Calculated properties

We ran r2SCAN+rVV10 on PrIF₂ (space group R-3m, rhombohedral) and found that its crystal density is 5.91 g/cm³ and its energy above the convex hull of competing phases is -15 meV atom⁻¹. We ran DFT-r2SCAN on the (3 3 1) surface of FeCo (space group Fd-3m, cubic) and found that its E_surf is 2.7 J m⁻². When the (10-11) surface of Cu3As (space group P63cm) is calculated with r2SCAN+rVV10 (remark: perhaps lowered by a distortion), the E_surf is 1.0 J m⁻². We ran DFT-PBEsol on MgPt₂Al₂ (space group I4/mmm, tetragonal) and found that its formation energy from the elements is -0.8 eV atom⁻¹. When BiCuOI2 (space group P4/nmm) is calculated with HSE06+D3, the magnetic moment per atom is 0.0 Bohr magnetons per atom. When CsTlMgSnO₄ (space group R3c, rhombohedral) is calculated with DFT-r2SCAN, the atomic volume is 19 Å³ per atom. We ran r2SCAN+rVV10 on Ba2RhH2 (space group I4/mmm) and found that its crystal density is 5.13 g/cm³, its energy above the convex hull of competing phases is 51 meV atom⁻¹, its cohesive energy is 3.46 eV atom⁻¹ and its total DOS at the Fermi energy is 0.36 per eV per atom. When pyrite-type ZnSe2 (space group Pa-3) is calculated with r2SCAN+rVV10, with faces that a learned potential relaxed and DFT didn't, the 5 nm particle formation energy from slabs optimized with a machine learning potential rather than DFT is -0.372 eV atom⁻¹. Measurements on ScCo (Pm-3m) find a volume of 15.55 Å³/atom (diffraction). We ran DFT-r2SCAN on ScCo (space group Pm-3m) and found that its atomic volume is 15 Å³ per atom. We ran r2SCAN+rVV10 on PbHg₁₀TcTe₄S₈ (space group P1, triclinic) and found that its formation energy from the elements is -0.1 eV atom⁻¹. When Cr₇C₅ (space group Cmcm, orthorhombic) is calculated with DFT-r2SCAN, the bulk modulus K is 189 GPa. When the (0 0 1) surface of Au₉Ti₂₄N₁₆ (space group Cm, monoclinic) is calculated with DFT-r2SCAN (remark: on the Au2Ti side of (001), with the saddle 0.27 eV below the gas), the dissociative adsorption barrier of gas-phase H₂O (r2SCAN) is 0.00 eV. We ran DFT-r2SCAN on the (113) surface of IrPt7Si2 (space group Pmm2) and found that its E_surf is 1.7 J m⁻². When Mg₅Pt₆In (space group P4/mmm, tetragonal) is calculated with DFT-PBEsol, the shear modulus is 64 GPa and the tensile modulus is 167 GPa. When Lu₈Hf₃Se₁₈ (space group C2, monoclinic) is calculated with DFT-HSE06, the theoretical Eg (with SOC) is 1.91 eV. We ran r2SCAN+U on TlAl₇Cr₈Sb₈O₄₈ (space group Cmm2, orthorhombic) (remark: the magnetic order is undecided) and found that its largest site-resolved magnetic moment is 1.79 Bohr magnetons, its μ_0M_s is 0.25 T and its energy change from FM to the most stable non-FM ordering is 0.0 meV per magnetic atom. When BaHf₈C₄O₈ (space group P-3m1, trigonal) is calculated with DFT-r2SCAN, the crystal density is 8.83 g/cm³, the energy above the convex hull of competing phases is 143 meV atom⁻¹, the cohesive energy is 7.57 eV atom⁻¹ and the total DOS at the Fermi energy is 0.16 per eV per atom. We ran r2SCAN+rVV10 on Cs₂TlBiS₃ (space group Pnma, orthorhombic) and found that its formation energy from the elements is -0.9 eV atom⁻¹. We ran DFT-r2SCAN on LiMgN (space group Pnma, orthorhombic) (elements: metals) and found that its lowest energy change on exchanging the positions of two dissimilar atoms is 0.56 eV. We ran DFT-r2SCAN on NaGdRu3Si3 (space group P4/nmm) (remark: the magnetic order is undecided) and found that its magnetic moment per atom is 0.9 Bohr magnetons per atom. We ran HSEsol on CaSiN₂ (space group P2₁2₁2₁, orthorhombic) and found that its magnetic moment per atom is 0.0 Bohr magnetons per atom. We ran r2SCAN+U on KMnO(PO₄) (space group Pna2₁, orthorhombic) and found that its bulk modulus K is 100 GPa. When Y₂Si₂O₇ (space group C2, monoclinic) is calculated with r2SCAN+rVV10, the theoretical band-gap energy is 5.2 eV. Measurements on Bi2WO6 (Pca21) find a density of 9.5 g/cm³. When Bi₂WO₆ (space group C2/m, monoclinic) is calculated with r2SCAN+rVV10, the crystal density is 9.42 g/cm³, the energy above the convex hull of competing phases is 21 meV atom⁻¹ and the cohesive energy is 5.25 eV atom⁻¹.